First-principles data

At the PBE+D3(BJ) level, HfTaSe4 (space group P2/m) shows a V/N of 22 Å³ per atom. At the HSE06@PBE level, a 2D slab of CdZnCl4 (space group C2/m) (2-layer slab) shows a calculated energy gap of 5.2 eV. According to rSCAN, Ge2Sb2Se5 (space group P-3m1) has a calculated energy gap of 0.4 eV. At the GFN1-xTB (tight binding) level, InGaAl2P3As (space group Cm) shows a mixing enthalpy with respect to Cm Ga2Al2P3As and Cm In2Al2P3As of -42.00 meV atom⁻¹. At the PBE+D3(BJ) level, a neutral Mg vacancy defect in magnesium germanium nitride (MgGeN2) (space group P3m1) (36-site supercell) shows a net spin magnetisation per cell of 2 Bohr magnetons and a maximum local spin moment of 0.561 Bohr magnetons. According to PBEsol, TaWMo2 (space group Fm-3m) has a unit cell dimension a of 6.336 angstrom. According to HSE06@PBE, InGaN2(010) (space group Pmc21) (thickness t = 11.8 Å) has an ionization potential (IP) of 5.9 eV. Experiment gives Ti5CN4 (alloy, Fm-3m) a Young's modulus of 451 GPa (298 K, sound velocity) and a Poisson's ratio of 0.212 (298 K, sound velocity). According to PET-OMat-S (machine-learned potential), Ti5CN4 (space group Immm) has a polycrystalline shear modulus in the Voigt-Reuss-Hill approximation of 169.0 GPa, an E_VRH of 418.7 GPa, a ν (Hill average) of 0.239, an isotropic aggregate VP of 9.688 km s⁻¹, a shear sound speed (polycrystalline) of 5.676 km s⁻¹ and a Debye temperature derived from elastic moduli of 877.7 K. According to LDA, N-site C (site 5 of 6) in ScInAlN3 (space group P3m1) (1 in every 24 substituted) has a calculated largest spacing between adjacent energy levels near the Fermi level of 0.564 eV and a calculated gap between the highest occupied and lowest unoccupied levels of 0.000 eV. At the PET-OMat-S (machine-learned potential) level, a neutral O interstitial in Hf6O (space group P-31c) (42-atom supercell, Hf-rich conditions) shows a formation enthalpy of 0.5 eV. At the r²SCAN+rVV10 level, a neutral S-on-Se antisite in Zn2SSe (space group R3m) (28-atom host supercell, chemical potentials taken from the elemental phases) (remark: doubtful: it includes the strain energy of another functional's geometry) shows a formation enthalpy of -0.4 eV. At the PBE+D3(BJ) level, a 2D slab of TiSnS2Se2 (space group Pm) (2-layer slab) shows a cleaving energy of 0.4 J/m^2. At the PBE+D3(BJ) level, a 2D slab of diantimony tritelluride (Sb2Te3) (space group R-3m) (3-layer slab) shows a ⟨dNN⟩ of 3.023 angstrom, a thickness excluding van der Waals radii of 27.39 angstrom and an average interlayer spacing of 10.01 angstrom. At the vdW-DF level, Ga2AlAsSb2 (space group P3m1) shows a calculated gap between the highest occupied and lowest unoccupied levels of 0.000 eV. At the PBEsol level, a neutral Hf vacancy defect (site 3 of 3) in HfTiN2 (space group C2) (36-atom host supercell, chemical potentials taken from the elemental phases) (remark: doubtful) shows a formation enthalpy of 2.8 eV. According to PBE+D3(BJ), a 2D slab of PdTa2S2Se4 (space group C2/m) (2-layer slab) has an E_vac − EF of 5.3 eV.